First-principles data

compound  space group  case  functional  remark  result  observed
iodine monobromide  P2_1/c, no. 14  -  HSE06+D3(BJ)  doubtful: it relaxed to a cell whose proportions differ from the given one's by over 8%; without LO-TO splitting  highest zone-center phonon frequency 244 cm⁻¹  -
Au4PtBa  Cmmm, no. 65  at 4 GPa  GGA-PBEsol  -  lowest optical phonon at the zone centre (negative if imaginary) 52.37 cm⁻¹  -
indium(I) selenide  Cmcm, no. 63  -  GGA-PBEsol  -  lowest optical phonon at the zone centre (negative if imaginary) 25.73 cm⁻¹  -
MoW2  Cmcm, no. 63  -  HISS  -  density of states within about 0.2 eV of the Fermi level 0.318 states/eV per atom  -
Sn4Se3S  Cm, no. 8  -  r2SCAN meta-GGA  -  formation energy -0.38 eV per atom  -
HfTiCN  P4mm, no. 99  -  GGA-PBEsol  -  elastic constant C33 568.1 GPa; elastic constant C44 176.9 GPa; Poisson's ratio (Hill average) 0.200; longitudinal speed of sound in a polycrystal 7.406 km/s; transverse speed of sound in a polycrystal 4.535 km/s; elastic Debye temperature 673.5 K  HfTiCN (alloy, Fm-3m): Poisson's ratio 0.21 (sound velocity)
spinel nickel germanate  -  +2% biaxial strain in the (001) plane  HSE06 hybrid DFT  -  volume 10.2 Å³ per atom  -
CdPbSSe  P3m1, no. 156  -  GGA-PBEsol  -  bulk modulus 49 GPa  -
SnHgAgCuSe2Te2  C2, no. 5  -0.8% biaxial strain in the (010) plane  GGA-PBEsol  -  volume 28.2 Å³ per atom  -
CaSr3Br8  I4/mmm, no. 139  -1.5% uniaxial strain along [001]  r2SCAN+rVV10  -  calculated smallest direct gap 4.523 eV  -
V3Zr3C2N4  P3m1, no. 156  -  MACE-MPA-0 (machine-learned potential)  -  bulk modulus 244 GPa  -
NiCoIr10  I4/mmm, no. 139  -  r2SCAN meta-GGA  without LO-TO splitting  highest zone-center phonon frequency 255 cm⁻¹  -
Ga2At3  I41/amd  +1.5% biaxial strain in the (110) plane, other dimensions held  r2SCAN meta-GGA  -  lowest optical phonon at the zone centre (negative if imaginary) -51.21 cm⁻¹  -
L12 Cu3Pt  -  +1.2% biaxial strain in the (001) plane  MEAM (force field)  -  lowest optical phonon at the zone centre (negative if imaginary) 102.8 cm⁻¹  -
InHf2B2  Cmmm, no. 65  -  HSE06 hybrid DFT  -  bulk modulus 128 GPa  -
CaBeSe2  Cm  -  GGA-PBEsol  -  formation energy -1.21 eV per atom  -